CoPtAuAgSn4 in Cm, on the lattice of CoNiAuAgSn4 by HSE06 => calculated Eg 0.00 eV
HgCdSSe in Cm, no. 8 by r2SCAN => formation enthalpy -0.49 eV per atom
Co2AgS4 in Fd-3m, no. 227 by LDA => D(E) averaged from about 0.4 eV below to about 0.4 eV above EF 0.554 states/eV per atom
NiGaSi2O6 in R3, R3 order with 23% unlike pairs by r2SCAN (remark: doubtful: a label or description may not fit the structure that was computed) => energy per atom referenced to the R3-ordered phase with 100% unlike pairs -72.21 meV atom⁻¹
Ti2MoGe2Si4 in C222, no. 21, +0.75% biaxial strain in the (100) plane by r2SCAN => volume 14.5 Å3/atom
LaPt2Al2 in P4/nmm, no. 129 by SevenNet-0 (machine-learned potential) => minimum optical phonon frequency ω_min at the Γ point (imaginary modes negative) 35.21 1/cm
Zr4Co5Ag3Sn4 in P-43m, no. 215 by r2SCAN => volume 17.0 Å3/atom
C26H26S2 in P-1, at 2 GPa by optB88-vdW => electron band mass 2.72 mₑ
Co3Ni2Cu in C2/m, no. 12 by vdW-DF-cx (remark: doubtful: it includes the strain energy of another functional's geometry) => formation enthalpy 0.04 eV per atom
Pu4SeS3 in Pm-3m, no. 221, +2.4% biaxial strain in the (001) plane, other dimensions held by LDA => calculated Eg 0.00 eV
D022 NbNi3 by r2SCAN => unit cell dimension a 3.605 angstrom, c-axis lattice parameter 7.418 angstrom, ρ_calc 9.266 g/cm³, mean NN distance 2.549 angstrom, shortest Ni nearest-neighbour distance 2.549 angstrom, longest Ni bond length in the first coordination shell 2.586 angstrom; vs measured: a = 3.624, c = 7.406 Å (γ'' (body-centred tetragonal))
La3YAu4Pb4 in C2/m by r2SCAN => ρ_calc 10.89 g/cm³, mean NN distance 2.951 angstrom, unit cell dimension a 18.04 angstrom, b-axis lattice constant 4.774 angstrom, c-axis lattice parameter 8.429 angstrom, conventional unit cell angle β 116.9 deg
V3WSi2C6 in P3m1, no. 156, P3m1 order with 8% unlike pairs by rMS-RPBEl => magnetic moment 0.02 μB/atom
Hf2CAs in P63/mmc, -2% biaxial strain in the (0001) plane by r2SCAN => unit cell dimension a 3.379 angstrom, c-axis lattice parameter 12.49 angstrom, ρ_calc 11.94 g/cm³, mean NN distance 2.412 angstrom, shortest Hf nearest-neighbour distance 2.314 angstrom, longest Hf bond length in the first coordination shell 2.314 angstrom
MgCdS2 in P-4m2 by PBEsol => θD from elastic constants 261.4 K
Ag2Cu5 in C2/c, no. 15 by r2SCAN => average of the 12 shortest interatomic distances from the Ag site 2.685 angstrom
K2Ti4O9 in C2/m, no. 12 by HSE06 => unit cell dimension a 18.55 angstrom, b-axis lattice constant 3.764 angstrom, c-axis lattice parameter 12.01 angstrom, ρ_calc 3.427 g/cm³, mean NN distance 1.937 angstrom, conventional unit cell angle β 107.0 deg; vs measured: a = 18.25, b = 3.79, c = 12.01 Å (on the paper's own axes)
Re3PtS4Te4 in R3m, no. 160 by r2SCAN => formation enthalpy -0.37 eV per atom
monoclinic AgCNS, -1% biaxial strain in the (100) plane by r2SCAN => hole effective mass (harmonic mean over directions) 1.268 mₑ, strain energy 0.260 meV atom⁻¹, avg. in-plane stress (+ = tension) -0.168 GPa
IrTeF in P3m1, no. 156 by SCAN+rVV10 => hole effective mass (harmonic mean over directions) 0.394 mₑ
Li2Ta2SeTe3 in P3m1, no. 156, at 4 GPa by r²SCAN50 => calculated Eg 2.66 eV
Lu3ScGe4 in Cm, no. 8 by HSE06 => calculated Eg 0.00 eV
β-GaSe in P6_3/mmc, no. 194, +1% uniaxial strain along [11-20] by HSE06+D3 => average transverse strain -0.345 %
Mo4TiSTe9 in Cm by rVV10 => D(E) averaged from about 0.4 eV below to about 0.4 eV above EF 0.417 states/eV per atom
TaNbWMo in P-43m, no. 215 by HSE12s => D(E) averaged from about 0.4 eV below to about 0.4 eV above EF 0.658 states/eV per atom
Co4Ga in I4/m, no. 87 by LDA => elastic stiffness constant C13 196.2 GPa, elastic stiffness constant C33 306.4 GPa, elastic stiffness constant C44 131.2 GPa, largest local magnetic moment (spin contribution) 1.209 μB, MCA energy (positive for easy-axis anisotropy) 0.075 meV atom⁻¹, K_MCA (> 0 for an easy axis) 1.143 MJ/m³
Hg2Zn5O7 in I-4m2, no. 119 by PBEsol => ρ_calc 7.582 g/cm³, mean NN distance 2.027 angstrom, unit cell dimension a 3.271 angstrom, c-axis lattice parameter 34.40 angstrom, average of the 4 shortest interatomic distances from the O site 2.051 angstrom
FeCoC in P2/m, no. 10, spins parallel by HSE06 => calculated Eg 0.00 eV
MoFeIrGe in F-43m, no. 216 by PBEsol (remark: not the ground state) => θD from elastic constants 347.9 K
TlScF6 in R-3, no. 148 by r2SCAN => volume 15.3 Å3/atom
TaTiSi4 in P2/c, no. 13, -0.75% biaxial strain in the (100) plane by HSE06 => D(E) averaged from about 0.4 eV below to about 0.4 eV above EF 0.219 states/eV per atom, strain energy 1.945 meV atom⁻¹, avg. in-plane stress (+ = tension) -3.045 GPa
Ti2FeN in R-3m, no. 166 by HSE06 => calculated Eg 0.00 eV